Calculated properties

Ba2ZnNSb (P21/m) / MACE-MPA-0 (machine-learned potential) / cell volume per atom: 28.9 Å³/atom
TaNbSnO6 (Cm) / DFT (r2SCAN) / cell volume per atom: 14.8 Å³/atom
PtTiAl3 (P3m1) / EAM (force field) / cell volume per atom: 18.0 Å³/atom
RbMnBr3 (P63/mmc) / WC (remark: not the ground state) / cell volume per atom: 30.2 Å³/atom; vs measured: volume = 31.43 Å³/atom (diffraction)
Mg2Cd2ZnS3Se2 (Cm) / PET-OMAD-S (machine-learned potential) / cell volume per atom: 23.9 Å³/atom
Y4Ni6TlInGe8 (I-42m) / PET-OMat-S (machine-learned potential) / cell volume per atom: 17.6 Å³/atom
MgGa2Se4 (P-42m) / hybrid DFT (HSE06) / cell volume per atom: 25.5 Å³/atom
Na2TlPO4 (I-42m) / MS0 / cell volume per atom: 14.5 Å³/atom
CaAuPb2 (P4/nmm) / DFT (r2SCAN) / cell volume per atom: 26.5 Å³/atom
TaNbCo2P2 (Pmn21) / DFT-PBEsol / cell volume per atom: 12.4 Å³/atom
HfSn2S6 (P-31m) / HSE06+D3 / cell volume per atom: 23.5 Å³/atom
A15 Mo3Ge (Pm-3n) / SevenNet-l3i5 (machine-learned potential) / cell volume per atom: 15.3 Å³/atom
BaSrSn2O4 (Pmm2) / MACE-MPA-0 (machine-learned potential) / cell volume per atom: 23.9 Å³/atom
TiIrSi (P-6m2) / DFT-PBEsol / cell volume per atom: 14.1 Å³/atom
In4AlP4Sb (Cm) / DFT-PBEsol / cell volume per atom: 26.0 Å³/atom
RaSr2Cd6As6 (P-31m) / PET-MAD-S 1.6 (machine-learned potential) / cell volume per atom: 27.1 Å³/atom